Calculated properties

Formula, Space group, Functional, Volume per atom [A^3/atom], experiment
PbZr4S8, R-3m, r2SCAN+rVV10, 25, -
La3Si2, P4/mbm, r2SCAN+rVV10, 28, -
cubic AuCsCl3, -, r2SCAN, 27, AuCsCl3 (Fm-3m): volume 28.61 Å³/atom (diffraction)
Cu3InO6, R-3m, r2SCAN+rVV10, 15, -
Zr3HfN4, Pm-3m, r2SCAN, 12, -
Ga3CuAs2Te2, P-4m2, r2SCAN, 25, -
La2CuInSe5, Pnma, HSE06, 24, "volume 24.26 Å³/atom (295 K, diffraction)"
WMg3N4, Pmn21, HSE06, 13, -
Al31AuO48, R3, PBE0, 9, -
In9Ba19N9, C2/m, r2SCAN+rVV10, 31, "volume 31.00 Å³/atom (293 K, diffraction)"
ZrHf14PdO32, P1, r2SCAN, 12, -
NiAl2O4, Fd-3m, r2SCAN, 9, -